DFT results

compound  space group  system  theory  calculated min. direct gap [eV]  lab value
MgGeZn3O5  Imm2  on the lattice of MgCdZn3O5  HSE06 hybrid DFT  1.847  -
CaCl2-type GeO2  -  pressure: 4.5 GPa  BLYP+SOC  2.116  GeO2 (rutile, P42/mnm) at ambient pressure: band gap = 4.68 eV (10 K, optical absorption)
B1 Mg3 N3  #123  pressure: 10 GPa  LMBJ  1.272  -
F6 Pd1 Ra1  #166  -  r2SCAN meta-GGA  2.594  -
O4 Sb1 Sc1  #65  (010) in-plane biaxial strain of -1%  DFT (PBEsol)  1.754  -
cubic CaSnO3  -  -  HISS  6.047  -
O4 Sn1 Zr1  #65  -  GLLB-SC  4.751  -
ordered Sc0.5In0.25Al0.25N  #6  +1% [010] uniaxial strain  DSH  3.583  -
O2 Sr1 Zn1  #62  pressure: 8 GPa  AM05  2.339  O2 Sr1 Zn1 (Pnma): band gap = 3.95 eV (nanostructure, optical absorption edge)
AsOF  Pna21  +3% uniaxial strain along [001]  r2SCAN50  8.489  -
Hf4PdPt3Ge4  P-43m  -  DD-r2SCANH  1.245  -
ilmenite-type MgGeO3  -  -  HISS  7.331  MgGeO3 (Pbca): optical gap = 5.68 eV (polycrystal, 295 K, diffuse reflectance)